Within r²SCAN, monoclinic Ba3LaO4 (C2/m) is found to have an atomic volume of 19.9 Å³/atom.

monoclinic AgF2O6S2 (P21/c) was studied in r²SCAN+rVV10, where its atomic volume equals 14.3 Å³/atom.

Within HSE, Sr3In(BO3)3 (R-3) is found to have an atomic volume of 12.4 Å³/atom.

Within r²SCAN, CuHf23N12 (Pmm2) (no spin) is found to have an atomic volume of 15.2 Å³/atom.

Within r²SCAN+rVV10, monoclinic AlGe2LaO7 (P21/c) is found to have an atomic volume of 12.4 Å³/atom.

Within r²SCAN+rVV10, rhombohedral La2Te (R-3m) is found to have an atomic volume of 38.0 Å³/atom.

Within r²SCAN, GdBiSe3 (Pnma) is found to have an atomic volume of 27.2 Å³/atom.

monoclinic I3In2Tl (P21/m) was studied in r²SCAN+rVV10, where its atomic volume equals 36.9 Å³/atom.

orthorhombic GeHfTe3 (Pnma) was studied in r²SCAN+rVV10, where its atomic volume equals 31.6 Å³/atom.

hexagonal AlB8Ta3 (P6/mmm) was studied in r²SCAN, where its atomic volume equals 9.0 Å³/atom.

monoclinic S5Sc4Se (C2/m) was studied in r²SCAN, where its atomic volume equals 22.2 Å³/atom.

monoclinic Br4ORbW (C2/m) was studied in r²SCAN, where its atomic volume equals 29.1 Å³/atom.

Within r²SCAN+rVV10, In2SiTe6 (C2/c) is found to have an atomic volume of 37.4 Å³/atom.

Within r²SCAN+rVV10, orthorhombic CuKNd2S4 (Cmcm) is found to have an atomic volume of 24.3 Å³/atom. Experimentally, CuKNd2S4 (Cmcm) has a volume of 24.27 Å³/atom (diffraction).

Within HSE, cubic GeNi16O32Ti7 (P-43m) is found to have an atomic volume of 10.3 Å³/atom.

orthorhombic B2NiSc (Pnma) was studied in r²SCAN, where its atomic volume equals 10.3 Å³/atom.

Rb2ThSi3O9 (P63/m) was studied in r²SCAN, where its atomic volume equals 16.4 Å³/atom. In experiments on it, the volume is 16.34 Å³/atom (293 K, diffraction).

Within r²SCAN, triclinic F48Ga7ReTa8 (P1) is found to have an atomic volume of 16.0 Å³/atom.

Ge2SeS (P21/m) was studied in r²SCAN+rVV10, where its atomic volume equals 22.4 Å³/atom.

Sc5Pt2Sb (I4/mcm) was studied in r²SCAN, where its atomic volume equals 21.1 Å³/atom.

Within r²SCAN+rVV10, tetragonal AgCa2GaTe4 (I-42m) is found to have an atomic volume of 36.6 Å³/atom.

Within PBE0, cubic F6In2Si (Fm-3m) is found to have an atomic volume of 17.8 Å³/atom.

RbHgSbSe3 (P21/c) was studied in r²SCAN+rVV10, where its atomic volume equals 31.0 Å³/atom. In the lab, it shows a volume of 30.79 Å³/atom (diffraction).

triclinic Al15Cu16InS8Se24 (P1) was studied in HSEsol, where its atomic volume equals 20.6 Å³/atom.

orthorhombic CoN2Ti4 (Cmcm) was studied in r²SCAN+rVV10, where its atomic volume equals 11.6 Å³/atom.

Within r²SCAN, CeNiPb (F-43m) is found to have an atomic volume of 23.1 Å³/atom.

Within r²SCAN, La2Mn2Si2N (C2/m) is found to have an atomic volume of 18.8 Å³/atom.

cubic Ge32RhSi31 (P-43m) was studied in r²SCAN, where its atomic volume equals 21.3 Å³/atom.

LaNi2SbO6 (P-1) was studied in r²SCAN+U+rVV10, where its atomic volume equals 11.7 Å³/atom.

Within r²SCAN, LiBeP (P4/nmm) is found to have an atomic volume of 13.0 Å³/atom. Experimentally, it has a volume of 13.15 Å³/atom (diffraction).

hexagonal Ge7Na2Rh12 (P-6) was studied in r²SCAN, where its atomic volume equals 15.4 Å³/atom.

Within r²SCAN, tetragonal Au2Cu3 (I4/mmm) is found to have an atomic volume of 13.9 Å³/atom.